Calculated properties

ScZrP in P4/nmm, no. 129 was studied in MACE-MPA-0 (machine-learned potential), where its compression modulus equals 109 GPa.

Within SevenNet-0 (machine-learned potential), CaScPt$_2$Zn in I$\bar{4}$m2, no. 119 is found to have a compression modulus of 89 GPa.

Sr$_2$AgAuCu$_2$Si$_4$ in C222, no. 21 was studied in GGA-PBEsol, where its volume equals 18.2 Å3/atom.

AsP3 in R3 was studied in M05, where its calculated band gap E$_g$ equals 2.49 eV.

ordered BaS$_{0.5}$Se$_{0.5}$ in R$\bar{3}$m, no. 166 (-0.8% [0001] uniaxial strain) was studied in HSE, where its calculated lowest direct band-gap energy E$_{dir}$ equals 3.152 eV, its strain energy equals 0.359 meV per atom and its uniaxial stress (tension positive) equals -0.372 GPa.

AuInTe$_2$ in P1, no. 1 ((001) in-plane biaxial strain of +0.8%) was studied in r²SCAN, where its longest In bond length in the first coordination shell equals 2.957 Å and its out-of-plane strain ε$_⊥$ for the (001) orientation equals -0.630 %.

Sr4CaS5 in I4/mmm was studied in r²SCAN (remark: doubtful), where its electron band mass equals 0.42 m₀.

Within GGA-PBEsol, Cu$_3$N in Pm$\bar{3}$m, no. 221 is found to have a volume of 13.3 Å3/atom. In the lab, it shows a volume of 13.87 Å³/atom (diffraction).